Simulation summary

Compound, Symmetry, Case, Theory, Remark, Result, experiment
K2WCl6, Fm-3m, -, DFT (PBE), -, density of states at the Fermi energy 1.281 states/eV per atom, -
Mo1 Se3 Te1 W1, P3m1, at p = 3 GPa, HSE06@PBE, -, calculated band-gap energy 0.9 eV, -
PtNiGa2 intermetallic, P4/mmm, -, PET-OMat-S (machine-learned potential), -, C11 147.4 GPa; C12 149.5 GPa; C13 151.8 GPa; C33 172.3 GPa; C44 48.18 GPa, -
Ge1 Hf1 Si3 Ti1, C2, -, DFT (PBE), -, E_f -0.5 eV per atom, -
ZrTaC2, P4/mmm, +6.75% shear strain between [001] and [110], r2SCAN meta-GGA, without LO-TO splitting, highest phonon wavenumber at q = 0 (without LO–TO splitting) 632 cm-1, -
Mg2SnSiO6, Cm, -, HSE06@PBE, -, calculated band-gap energy 4.1 eV, -
CuMn5O8 (copper manganese oxide), I-4m2, -, PBE+U, -, cell parameter a 5.898 Å; cell parameter along the c axis 9.218 Å, -
Cr4 S3 Se3, R3, +1.6% uniaxial deformation along [0001], r2SCAN meta-GGA, -, total magnetic moment per atom 0.0 Bohr magnetons per atom, -
BaAg5 intermetallic, P6/mmm, -0.8% isotropic strain within the (0001) plane, DFT (PBEsol), -, cell volume per atom 21 A^3/atom, unstrained BaAg5 (P6/mmm): volume = 22.42 Å³/atom (diffraction)
Ge7 P16 Si5, P1, -, r2SCAN meta-GGA, -, m_e* 0.37 m_0, -
ZrGeO4, Pmn21, -1.5% biaxial strain in the (100) plane, AM05, -, m_e* 0.40 m_0, -
La2RuGaO6 (lanthanum ruthenium gallium oxide), P4/mmm, at p = 3 GPa, DFT (PBE), -, total magnetic moment per atom 0.1 Bohr magnetons per atom, -